Calculated properties

Within vdW-DF-cx, monoclinic InBr₃ in C2/m, no. 12 is found to have a mean atomic volume of 31.4 Å^3/atom. As measured, it has a volume of 30.33 Å³/atom (diffraction).